Q: What does PBEsol give for Sc8Si5C (No. 82)?
A: The calculated band gap is 0.0 eV.

Task: estimate the HSE12s result for Zr4RuAlC2 (No. 187).
Answer: calculated band gap 0.0 eV

Task: estimate the HSE06 result for LiTeF6 (No. 225) (fixed AgTeF6 cell).
Answer: calculated band gap 0.0 eV

Task: estimate the LDA result for Si9C (R3m).
Answer: calculated band gap 0.0 eV

Q: What does HISS give for YbNi4Cd (No. 216) (-3% (111) biaxial strain)?
A: The calculated band gap is 0.0 eV.

Q: What does HSE06+D3 give for CF4 phase II (pressurized to 2 GPa)?
A: The calculated band gap is 12.3 eV.

Task: estimate the DD-RSH-CAM result for CsGeTeS2 (No. 1).
Answer: calculated band gap 2.6 eV

Q: What does HSE06 give for Na2TaBiO6 (R3) (+1.6% biaxial strain in the (0001) plane, other dimensions held)?
A: The calculated band gap is 2.4 eV.

Task: estimate the r2SCAN+D3(BJ)-ATM+SOC result for Rb2ZrCl2I4 (C2/m).
Answer: calculated band gap 2.2 eV

Q: What does r2SCAN give for Ca3SiO (Imma) (on the lattice of Sr3SiO)?
A: The calculated band gap is 0.7 eV.
Experiment gives unstrained Ca3SiO (Imma) a band gap of 0.87 eV (powder, diffuse reflectance).

Task: estimate the HSE06 result for Sr2AuSi (Amm2).
Answer: calculated band gap 0.0 eV

Task: estimate the HISS result for Ti3Si5C8 (P3m1).
Answer: calculated band gap 1.7 eV

Task: estimate the MN12-SX result for SrBe2PAs (No. 107).
Answer: calculated band gap 1.1 eV

Task: estimate the HSE06 result for Rb2Cd2F4BrCl (No. 107).
Answer: calculated band gap 4.5 eV

Task: estimate the r2SCAN result for LaPdNiZn (No. 160).
Answer: calculated band gap 0.0 eV

Task: estimate the DD-r2SCANH result for SrPbBr2Cl2 (P-4m2).
Answer: calculated band gap 4.9 eV

Q: What does r2SCAN give for LaInTe2 (No. 38)?
A: The calculated band gap is 0.3 eV.

Q: What does DD-RSH-CAM+SOC give for In2HfO5 (No. 63)?
A: The calculated band gap is 5.4 eV.

Task: estimate the MS-PBEl result for MgTiAuZn (No. 216).
Answer: calculated band gap 0.0 eV

Q: What does optB86b-vdW give for CsRbLi2TiSe4 (No. 3)?
A: The calculated band gap is 1.9 eV.

Task: estimate the GAM result for Ca2LaNbO6 (No. 146) (+2% (0001) biaxial strain).
Answer: calculated band gap 3.5 eV

Task: estimate the HSE06 result for V5NbC2N4 (No. 38).
Answer: calculated band gap 0.0 eV

Task: estimate the PBEsol result for NiAgAl4 (No. 123).
Answer: calculated band gap 0.0 eV

Task: estimate the optB88-vdW result for LaCu2P2 (I4/mmm).
Answer: calculated band gap 0.0 eV